Simulation summary

When MgPb2SnSe2S2 (#10) is calculated with DFT (PBEsol), the elastic Debye temperature is 244.2 K.

When CdBr3 (#5) is calculated with r2SCAN meta-GGA (remark: doubtful: it relaxed to a cell whose proportions differ from the given one's by over 8%), the lowest optical phonon at the zone centre (negative if imaginary) is 31.39 cm⁻¹.

We ran DFT (PBEsol) on MgCdS2 (R3m) (at 6 GPa) (remark: without LO-TO splitting) and found that its highest zone-center phonon frequency is 384 cm⁻¹.

We ran r2SCAN meta-GGA on Zr2GaSb3 (#115) and found that its resistivity times mean free path, ρλ (along c) is 100.4 10⁻¹⁶ Ω m².

We ran DFT-LDA on PbRu2O6 (#162) and found that its formation energy is -1.37 eV per atom.

When SrCa5O6 (#12) (-1% biaxial strain in the (001) plane) is calculated with rigid-ion Morse (force field), the volume is 14.0 Å³ per atom.

When ScInZn2Rh2O8 (#12) is calculated with HSE06 hybrid DFT, the density is 6.413 g/cm³, the mean distance to the nearest neighbour is 2.020 Å, the lattice constant a is 10.38 Å, the lattice constant b is 6.126 Å, the lattice constant c is 6.165 Å and the β of the conventional cell is 124.4 °.

When Ti3O (#167) is calculated with r2SCAN meta-GGA, the volume is 13.6 Å³ per atom. Measurements on Ti3O (P-31c) find a volume of 13.72 Å³/atom (diffraction).